DFT results

When C₉H₇P₃ [P-1] is calculated with rVV10, the volume per atom is 13.0 Å³/atom.
We ran r²SCAN+D3(BJ) on fluorine (F) [I4/m] (remark: doubtful: two programs disagree under rev-vdW-DF2) and found that its volume per atom is 14.4 Å³/atom.
We ran PET-MAD-S 1.6 (machine-learned potential) on ordered Cd₀.₄Hg₀.₆S [R3m] (+2.4% uniaxial strain along [1-100]) and found that its volume per atom is 26.0 Å³/atom.
When Cd₃HgSe₂Te₂ [R3m] (-3% biaxial strain in the (10-10) plane) is calculated with r2SCAN, the volume per atom is 31.2 Å³/atom.
We ran r2SCAN on SnGaLiSe₄ [C2] and found that its volume per atom is 26.7 Å³/atom.
When SnZn₃CdO₆ [R3m] is calculated with SevenNet-l3i5 (machine-learned potential), the volume per atom is 13.2 Å³/atom.
When HfSb [Cmcm] is calculated with r2SCAN, the volume per atom is 22.9 Å³/atom.
We ran PET-OMat-S (machine-learned potential) on Au3AgIn5 [I-4m2] and found that its volume per atom is 24.1 Å³/atom.
We ran PBEsol on SnGaCuSe₄ [I-4] (-2% biaxial strain in the (001) plane) and found that its volume per atom is 23.8 Å³/atom.
We ran MACE-MPA-0 (machine-learned potential) on La2AlSi2 [Immm] and found that its volume per atom is 23.1 Å³/atom.
We ran MACE-MPA-0 (machine-learned potential) on paramontroseite vanadium dioxide [Pnma] (-1.6% biaxial strain in the (010) plane) (remark: doubtful: it relaxed to a cell whose proportions differ from the given one's by over 8%) and found that its volume per atom is 11.2 Å³/atom. As measured, unstrained VO2 (Pnma) has a volume of 11.21 Å³/atom (diffraction).
When Ni₇PdPtMn₃ [Pmmm] (at 1.5 GPa) is calculated with PBEsol, the volume per atom is 11.6 Å³/atom.
When GaTiBr₆ [R-3] is calculated with PET-OMat-S (machine-learned potential), the volume per atom is 28.3 Å³/atom.
We ran SevenNet-0 (machine-learned potential) on chalcopyrite copper aluminum diselenide [I-42d] and found that its volume per atom is 22.2 Å³/atom. In the lab, CuAlSe2 (I-42d) shows a volume of 21.54 Å³/atom (diffraction).
We ran HISS on ReMoPBi₃ [Cm] and found that its volume per atom is 20.7 Å³/atom.
We ran r2SCAN on IrWO₄ [Cmmm] (+0.5% biaxial strain in the (100) plane) and found that its volume per atom is 11.2 Å³/atom.
When Au2HgSnSSe3 [Cm] is calculated with PET-OMAD-S (machine-learned potential), the volume per atom is 25.5 Å³/atom.
When Pt₅Ge [C2/m] is calculated with r2SCAN, the volume per atom is 15.4 Å³/atom.
We ran r2SCAN on CrCuIn₂S₄ [Amm2] and found that its volume per atom is 22.5 Å³/atom.
When PbZrN2 [R-3m] is calculated with r2SCAN, the volume per atom is 14.8 Å³/atom.
When Hf₅CN₄ [R-3m] is calculated with MACE-MPA-0 (machine-learned potential), the volume per atom is 11.8 Å³/atom.
We ran PBEsol on CoFeNd₂O₆ [P4/mmm] (at 10 GPa) and found that its volume per atom is 10.1 Å³/atom.
When NiIr₆Co₂ [Fmmm] is calculated with PET-OMat-S (machine-learned potential), the volume per atom is 13.4 Å³/atom.
When ZnPd₂Ag [Fm-3m] (started as Fm-3m) is calculated with PBEsol, the volume per atom is 14.7 Å³/atom.
When copper carbodiimide (CuCN₂) [R-3m] (-4.5% uniaxial strain along [0001]) is calculated with PBEsol, the volume per atom is 9.8 Å³/atom. Experiment gives unstrained CuCN2 (Cmcm) a volume of 10.86 Å³/atom (diffraction).
We ran HISS on Zn₄Ag₃CuLi [Imm2] and found that its volume per atom is 15.2 Å³/atom.
We ran HSE06 on Zn₄SrGe₃ [P4/mmm] and found that its volume per atom is 19.7 Å³/atom.
We ran MACE-MPA-0 (machine-learned potential) on NaLu2NbO6 [R3] (R3 order with 75% unlike pairs) and found that its volume per atom is 13.2 Å³/atom.
When Al₃CuRh₄ [Pmmm] (at 3 GPa) is calculated with PET-OMAD-S (machine-learned potential), the volume per atom is 12.7 Å³/atom.
We ran PET-OMat-S (machine-learned potential) on W₅Nb₄ [C2/m] and found that its volume per atom is 17.0 Å³/atom.
When Pt₂SnZrSe₈ [P1] is calculated with r²SCAN+rVV10, the volume per atom is 24.0 Å³/atom.
When iron trigallide (FeGa₃) [P4₂/mnm] (+1.5% uniaxial strain along [100]) is calculated with PBEsol, the volume per atom is 15.7 Å³/atom. In experiments on unstrained FeGa3 (P42/mnm), the volume is 16.07 Å³/atom (diffraction).